{"compound": "Al1 Ga1 O6 Sc2", "space_group": "R3", "method": "LAK", "volume [Å³ per atom]": 10.6}
{"compound": "pyrargyrite silver orthothioantimonite", "method": "PET-OMAD-S (machine-learned potential)", "volume [Å³ per atom]": 21.3, "observed": "volume = 21.91 Å³/atom (diffraction)"}
{"compound": "MgSiCSe", "space_group": "R3m", "method": "PBEsol+D3(BJ)", "remark": "doubtful: it includes the strain energy of another functional's geometry", "formation energy [eV per atom]": 0.20}
{"compound": "Ba2 In1 Sb1 Se5", "space_group": "Cmc2₁", "system": "(001)-plane biaxial strain: +3%, cell clamped out of plane", "method": "HSE06@PBE", "theoretical band gap [eV]": 1.23, "observed": "unstrained Ba2 In1 Sb1 Se5 (Cmc21): band gap = 1.92 eV (powder)"}